{"compound": "ZrTa2C3", "space_group": "P-3m1", "system": "neutral C vacancy (next to 3 Ta and 3 Zr), 24-atom cell, from the pure elements", "method": "PET-OMat-S (machine-learned potential)", "E_form [eV]": 0.9}
{"compound": "TaSe2", "space_group": "No. 194", "system": "free-standing 2D crystal, 3-layer", "method": "PBE+D3(BJ)", "work function φ [eV]": 5.4, "observed": "TaSe2 (P63/mmc): work function = 5.5 eV (film, 4 layers, in-situ ultraviolet photoemission)"}
{"compound": "SnAsSe3", "system": "In substituting for Sn in a sheet, 1 in 6", "method": "MACE-MPA-0 (machine-learned potential)", "ΔE_sub [eV]": -1.1}
{"compound": "Na5Cl3Br2(100)", "space_group": "No. 12", "system": "slab thickness = 4.5 Å", "method": "GGA-PBEsol", "surface energy γ [J m-2]": 0.2}
{"compound": "3R graphite (C)", "method": "rVV10", "lattice parameter a [angstrom]": 2.470, "mass density [g/cm3]": 2.247, "average nearest-neighbor distance [angstrom]": 1.426, "mean interlayer distance [angstrom]": 3.360, "observed": "a = 2.456, c = 10.044 Å (graphite, rhombohedral, hexagonal axes); C (hexagonal diamond, P63/mmc): density = 3.51 g/cm³ (theoretical density)"}
{"compound": "Zn2CdTe3(100)", "space_group": "No. 119", "system": "slab thickness = 8.8 Å", "method": "r²SCAN", "E_vac − E_CBM [eV]": 3.4}
{"compound": "Si4GeC3", "space_group": "No. 215", "system": "neutral Si-on-Ge antisite defect, 32-atom cell, chemical potentials of the pure elements", "method": "PET-OMAD-S (machine-learned potential)", "E_form [eV]": -0.3}
{"compound": "W4PS5Se2", "space_group": "Cm", "system": "far pair", "method": "PBE+D3(BJ)", "pair interaction energy (negative = attractive) [eV]": 0.115}
{"compound": "PtIr3(0001)", "space_group": "No. 194", "system": "slab thickness = 4.5 Å", "method": "rVV10", "near-Fermi-level density of states (DOS, window half-width ≈ 0.2 eV) [states/eV per atom]": 1.316}
{"compound": "B1 CsBr", "method": "MACE-MPA-0 (machine-learned potential)", "formation energy [eV per atom]": -1.9, "observed": "CsBr (Pm-3m): formation enthalpy = -395 kJ/mol (298 K)"}
{"compound": "YKS2(11-20)", "space_group": "No. 166", "system": "slab thickness = 4.0 Å", "method": "HSE06@PBE", "calculated band gap [eV]": 4.1, "observed": "YKS2 (R-3m): band gap = 4.01 eV (doped, band edge in photoluminescence excitation)"}
{"compound": "GeBiSbS4", "space_group": "No. 160", "method": "rVV10", "volume [A^3/atom]": 25}
{"compound": "Zn2HgCdS4", "space_group": "No. 156", "system": "neutral missing S atom (next to 3 Hg and 1 Zn), +2.4% biaxial (0001) strain, 32-atom supercell, elemental reference states", "method": "GGA-PBEsol", "E_form [eV]": 1.7}
{"compound": "NaYAsBr", "space_group": "R3m", "system": "(11-20) surface, 4.1 Å film", "method": "HSE06@PBE", "calculated band gap [eV]": 2.2}
{"compound": "SnSi3O8", "space_group": "No. 10", "system": "N on the O site (site 4 of 4), N doping level: 12.5%", "method": "r²SCAN", "total spin magnetic moment of the cell [μ_B]": 1, "highest spin moment of any atom [μ_B]": 0.589}
{"compound": "Ga3InSb4", "space_group": "No. 160", "system": "Sn on the Ga site (site 2 of 3), substitution level 1/12", "method": "LDA", "lattice parameter a [angstrom]": 4.393, "lattice parameter c [angstrom]": 42.74, "avg. dopant–NN distance (4 neighbors) [angstrom]": 2.813, "relative variation of the volume per atom [%]": 2.171}
{"compound": "BaCuCoAs2", "space_group": "I-4m2", "system": "(100) surface, 8.3 Å film", "method": "GGA-PBE", "average nearest-neighbor distance [angstrom]": 2.535, "separation of the film's two opposite outermost atomic planes [angstrom]": 6.806, "minimum nearest-neighbour distance [angstrom]": 2.271}
{"compound": "NbTiO4", "space_group": "No. 65", "method": "GGA-PBEsol", "formation energy [eV per atom]": -2.9}
{"compound": "TiZrCa2O6", "space_group": "No. 225", "method": "GW (G0W0@PBE)", "calculated band gap [eV]": 4.1}
{"compound": "Nb2CP MAX phase", "system": "S on the P site, substitution level 1/8", "method": "r²SCAN", "near-Fermi-level density of states (DOS, window half-width ≈ 0.4 eV) [states/eV per atom]": 0.351}
{"compound": "CrVP2Se8", "space_group": "No. 1", "system": "neutral missing Se atom (site 2 of 4), 36-atom cell, chemical potentials of the pure elements", "method": "PET-OMat-S (machine-learned potential)", "remark": "doubtful: it includes the strain energy of another functional's geometry", "E_form [eV]": 1.4}
{"compound": "P-AuBr", "system": "free-standing 2D crystal, thickness 1 layer", "method": "PBE+D3(BJ)", "vertical distance between the top and bottom atoms [angstrom]": 4.074, "lattice parameter a [angstrom]": 5.783, "b-axis lattice constant [angstrom]": 5.969}
{"compound": "MoWO6", "space_group": "No. 103", "system": "N on the O site (next to 1 W), substitution level 1/24", "method": "GGA-PBE", "calculated maximum gap around the Fermi energy [eV]": 0.356, "calculated E_gap (HOMO-LUMO) [eV]": 0.000}
{"compound": "HfTiRuN3", "space_group": "P3m1", "system": "neutral Ru vacancy, 24-atom cell", "method": "GGA-PBEsol", "average outward displacement of the defect's nearest neighbors [angstrom]": 0.074, "largest host-atom relaxation distance [angstrom]": 0.095}